Calculated properties

compound	symmetry	case	functional	remark	result	experimental value
CsRb2CdF5	Immm	-	r²SCAN	-	calculated band gap 5.03 eV	-
SnGe3	Imm2, no. 44	-	r2SCAN+rVV10	-	theoretical density 5.491 g/cm3; average nearest-neighbor distance ⟨d_NN⟩ 2.492 Å; unit-cell parameter a 4.141 Å; lattice parameter b 13.69 Å; lattice parameter c 7.182 Å; average Sn-site bond length (4 nearest neighbors) 2.626 Å	-
Ag2Cu2Zn	R-3m, no. 166	-	WC	-	near-Fermi-level density of states (DOS, window half-width ≈ 0.2 eV) 0.282 states/eV per atom	-
trizinc divanadate (Zn3V2O8)	R-3m, no. 166	+1% (0001) biaxial strain	HSE06	-	calculated band gap 4.54 eV	unstrained Zn3V2O8 (Cmce): band gap = 2.96 eV (powder, UV-vis absorption edge with integrating sphere)
Co3Pt4Cu5	P3m1, no. 156	-	rVV10	doubtful: it includes the strain energy of another functional's geometry	formation energy from the elements 0.07 eV/atom	-
Sr2Mn3Sb2O2	I4/mmm, no. 139	ferromagnetic (100) planes stacked antiferromagnetically	r²SCAN	-	near-Fermi-level density of states (DOS, window half-width ≈ 0.4 eV) 0.262 states/eV per atom; largest atomic spin magnetic moment 4.348 Bohr magnetons; energy relative to the FM-initialized state -245.9 meV per Mn atom	Sr2Mn3Sb2O2 (I4/mmm): ordered moment = 4.2 μB (for Mn, neutron powder diffraction)
C6Cl2N2S4	P2_1/c, no. 14	at a pressure of 4 GPa	HISS	-	calculated smallest direct gap 1.425 eV	-
NbSi	Cmmm, no. 65	-	rSCAN	doubtful: it includes the strain energy of another functional's geometry	formation energy from the elements -0.34 eV/atom	-
CuInSn	R-3m, no. 166	-	PBEsol	-	near-Fermi-level density of states (DOS, window half-width ≈ 0.2 eV) 0.379 states/eV per atom	-
barium pyroarsenate (Ba2As2O7)	C2/m, no. 12	-	MACE-MPA-0 (machine-learned potential)	-	average volume per atom 19.2 Å³/atom	-
Cu6MgGe	Amm2, no. 38	-	LDA	doubtful: it includes the strain energy of another functional's geometry	formation energy from the elements -0.03 eV/atom	-
Mg2GeS4	Fd-3m, no. 227	-	HSEsol	-	calculated smallest direct gap 1.286 eV; hole eff. mass (directional harmonic avg.) 0.451 m_0	-
MnCo4Ge6	I-42m, no. 121	-	SevenNet-l3i5 (machine-learned potential)	-	Voigt–Reuss–Hill shear modulus 44.25 GPa; polycrystalline Young's modulus (Hill) 118.5 GPa; elastic stiffness coefficient c11 184.5 GPa; elastic stiffness coefficient c12 78.70 GPa; elastic stiffness coefficient c13 98.67 GPa; elastic stiffness coefficient c33 184.5 GPa	-
ZnNi2Br6	P-31m	-	DD-r2SCANH	-	largest atomic spin magnetic moment 1.625 Bohr magnetons	-
TaZrSTe3	P3m1	-	r2SCAN+rVV10	-	bulk modulus B_0 32 GPa	-
FeIrPdGa	F-43m, no. 216	-	r2SCAN+rVV10	-	near-Fermi-level density of states (DOS, window half-width ≈ 0.2 eV) 0.715 states/eV per atom; mean carrier speed at the Fermi energy 3.263 10⁵ m/s; spin polarisation in the vicinity of the Fermi level -54.37 %; largest atomic spin magnetic moment 3.358 Bohr magnetons	-
gallium orthoniobate (GaNbO4)	C2/m, no. 12	(001) biaxial strain, ε_∥ = +4.5%, ε_⊥ = 0	PBEsol	-	calculated band gap 3.42 eV	-
UCu2	Cmcm	-	rVV10	doubtful: it includes the strain energy of another functional's geometry	formation energy from the elements 0.17 eV/atom	-
tin(II) oxide (SnO)	Cmce, no. 64	at a pressure of 2 GPa	r2SCAN+D3(BJ)	-	hole eff. mass (directional harmonic avg.) 0.742 m_0	-
Ba2DySbO6	Fm-3m, no. 225	-	PBEsol	-	average volume per atom 14.9 Å³/atom	volume = 14.98 Å³/atom (diffraction)
Al2TeS4	C2/m, no. 12	lattice parameters set to In2TeS4 values	r2SCAN+D3(BJ)	-	bulk modulus B_0 9 GPa	-
CsK2Cu3C6	C2/m, no. 12	-	PBEsol	-	effective mass of electrons 0.48 m_0	-
Zr6RuRh	I4/mmm, no. 139	-	MS-PBEl	-	formation energy from the elements -0.37 eV/atom	-
NbMoRuNi	F-43m, no. 216	-	PBEsol	-	near-Fermi-level density of states (DOS, window half-width ≈ 0.2 eV) 1.374 states/eV per atom; mean carrier speed at the Fermi energy 2.188 10⁵ m/s	-
Ba2CN2Cl2	C2/m, no. 12	-	r²SCAN	without LO-TO splitting	highest Γ-point phonon frequency 2042 cm^-1	-
LaLiF4	P4/mmm	-	PBEsol	-	calculated band gap 6.82 eV	-
MgRh6Ni	C2/m	-	PBEsol	-	average volume per atom 13.5 Å³/atom	-
SnGeAs2	I-42d, no. 122	-	r²SCAN	doubtful: it relaxed to a cell whose proportions differ from the given one's by over 8%	near-Fermi-level density of states (DOS, window half-width ≈ 0.2 eV) 0.284 states/eV per atom	-
Mg2Ti2Ir2InAl	P-4m2, no. 115	+0.5% (001) biaxial strain	evGW0@r2SCAN	-	energy at which optical absorption first reaches 10 per micrometre 1.746 eV; reflectivity at 589 nm 55.71 %; refractive index at 589 nm 6.202; k at 589 nm 2.035; refractive index at 193 nm 1.498; k at 193 nm 2.468	-
Ca3SiO	Pnma	-0.75% uniaxial strain along [100]	HSE06	-	calculated band gap 0.64 eV	unstrained Ca3SiO (Pnma): band gap = 0.87 eV (powder, diffuse reflectance)
NaSrSbCl6	P312, no. 149	-	BLYP	-	calculated band gap 3.26 eV	-
MoPt5	P4/mmm, no. 123	-	PET-OMat-S (machine-learned potential)	-	lowest optical phonon frequency at Γ (imaginary shown as negative) 49.59 cm^-1	-